Se substituting for O in Mg2ZrO4 (space group I41/amd) (1 in 16) was studied in r²SCAN0, where its calculated widest band gap in the vicinity of the Fermi level equals 5.054 eV and its calculated gap between the highest occupied and lowest unoccupied levels equals 5.054 eV.
Within BEEF-vdW, ilmenite CdSnO3 (space group R-3) is found to have a calculated widest band gap in the vicinity of the Fermi level of 1.338 eV and a calculated gap between the highest occupied and lowest unoccupied levels of 1.338 eV. In the lab, it shows a band gap of 3.07 eV (ilmenite).
Within DFT (r2SCAN), a neutral O vacancy (site 1 of 8) in Mg3Ga2GeO8 (space group Cm) (28-atom cell) is found to have a calculated widest band gap in the vicinity of the Fermi level of 2.146 eV and a calculated gap between the highest occupied and lowest unoccupied levels of 2.146 eV.
Within hybrid DFT (HSE06), zinc at the bismuth position in rhombohedral Ba2BiTaO6 (1-in-4 replacement) is found to have a calculated widest band gap in the vicinity of the Fermi level of 3.359 eV and a calculated gap between the highest occupied and lowest unoccupied levels of 0.000 eV. In experiments on Ba2BiTaO6 (R-3), the band gap is 3.2 eV (film, 40 nm, optical absorption).
A neutral vacancy on the magnesium sublattice (site 1 of 2) in ordered Mg0.75Zn0.25O (space group C2/c) (32-atom host supercell) was studied in hybrid DFT (HSE06), where its calculated widest band gap in the vicinity of the Fermi level equals 4.384 eV, its calculated gap between the highest occupied and lowest unoccupied levels equals 0.000 eV, its total spin magnetic moment of the cell equals 2 μ_B and its largest atomic spin magnetic moment equals 0.230 μ_B.
CdGeP2 chalcopyrite was studied in DFT (PBEsol), where its calculated widest band gap in the vicinity of the Fermi level equals 0.823 eV and its calculated gap between the highest occupied and lowest unoccupied levels equals 0.823 eV. In experiments on it, the band gap is 1.8 eV.
Within DFT (LDA), a neutral silicon-on-tin antisite defect in ordered Sn0.1Ge0.2Si0.7 (space group Imm2) (50-atom host supercell) is found to have a calculated widest band gap in the vicinity of the Fermi level of 0.205 eV and a calculated gap between the highest occupied and lowest unoccupied levels of 0.205 eV.
A neutral vacancy on the tellurium sublattice (site 1 of 4) in RbSc5Te8 (rubidium scandium telluride) (space group C2/m) (28-atom host supercell) was studied in vdW-DF (remark: doubtful: the moment doesn't fit the electron count, so bands are partly filled on this k-mesh), where its calculated widest band gap in the vicinity of the Fermi level equals 0.625 eV and its calculated gap between the highest occupied and lowest unoccupied levels equals 0.000 eV.
Within hybrid DFT (HSE06), silicon at the oxygen position in 3R delafossite YCuO2 (1-in-14 replacement) is found to have a calculated widest band gap in the vicinity of the Fermi level of 1.654 eV, a calculated gap between the highest occupied and lowest unoccupied levels of 1.654 eV, a total spin magnetic moment of the cell of 2 μ_B and a largest atomic spin magnetic moment of 0.382 μ_B. In experiments on undoped YCuO2 (phase not stated), the optical gap is 3.5 eV.
As substituting for S (site 2 of 3) in Mg2Cd3S3Te2 (space group Cm) (1 in 9) was studied in DFT (PBEsol), where its calculated widest band gap in the vicinity of the Fermi level equals 0.580 eV and its calculated gap between the highest occupied and lowest unoccupied levels equals 0.000 eV.
O substituting for N in Ba2NH (space group R3m) (1 in 7) was studied in DFT (r2SCAN), where its calculated widest band gap in the vicinity of the Fermi level equals 1.689 eV and its calculated gap between the highest occupied and lowest unoccupied levels equals 0.000 eV.
AgCuCdSiTe4 (space group I-4) was studied in hybrid DFT (HSE06), where its calculated widest band gap in the vicinity of the Fermi level equals 1.228 eV and its calculated gap between the highest occupied and lowest unoccupied levels equals 1.228 eV.
Rhenium at the germanium position in Ag2GeS3 (space group Cmc21) (16.7% Re doping) was studied in HISS, where its calculated widest band gap in the vicinity of the Fermi level equals 1.665 eV, its calculated gap between the highest occupied and lowest unoccupied levels equals 1.665 eV, its total spin magnetic moment of the cell equals 1 μ_B and its largest atomic spin magnetic moment equals 0.568 μ_B. Experiment gives undoped Ag2GeS3 (Cmc21) a band gap of 1.98 eV (optical absorption edge).
Rb3K2CuSb2 (space group R-3m) was studied in DFT (r2SCAN), where its calculated widest band gap in the vicinity of the Fermi level equals 1.286 eV and its calculated gap between the highest occupied and lowest unoccupied levels equals 1.286 eV.
GeSiN2O (space group Pmm2) was studied in DFT (LDA), where its calculated widest band gap in the vicinity of the Fermi level equals 3.695 eV and its calculated gap between the highest occupied and lowest unoccupied levels equals 3.695 eV.
Niobium at the vanadium position in tetragonal scheelite BiVO4 (1-in-4 replacement) was studied in rVV10+U, where its calculated widest band gap in the vicinity of the Fermi level equals 2.400 eV and its calculated gap between the highest occupied and lowest unoccupied levels equals 2.400 eV.